r2SCAN+rVV10 run on Sr11Sb10 [I4/mmm] finished: net magnetization = 0.014 T, spin polarization at E_F = 29 %
r²SCAN run on Fe3Co3Si2 [Pmmm] finished: net magnetization = 1.47 T, spin polarization at E_F = 49 %; vs experiment: Fe1.5Co1.5Si (alloy, Fm-3m): saturation moment per atom = 1.405 μB (1.8 K, SQUID magnetometry)
r²SCAN run on La3NpO7 [P-1] finished: net magnetization = 0.13 T
r²SCAN run on Ta3V3Pt2 [R32] finished: net magnetization = 0.068 T, spin polarization at E_F = 31 %
r²SCAN run on TaNi2Ru [P4/mmm] finished: net magnetization = 0.12 T, spin polarization at E_F = -55 %
r²SCAN run on SrLaGe2 [Pmc21] finished: net magnetization = 0.078 T, spin polarization at E_F = 16 %
r2SCAN+rVV10 run on Cs2LiAmCl6 [Fm-3m] finished: net magnetization = 0.24 T
r2SCAN+U run on K2CrO3 [C2/c] finished: net magnetization = 0.25 T
r2SCAN+U run on Li8Mn2Pd2O11 [P1] finished: net magnetization = 0.34 T
r²SCAN run on Y3Sc [P63/mmc] finished: net magnetization = 0.26 T, spin polarization at E_F = -4 %
r2SCAN+U run on Mg2Cr3O8 [P63mc] finished: net magnetization = 0.52 T
r2SCAN+U run on Zn3Mn6O16 [P21] finished: net magnetization = 0.69 T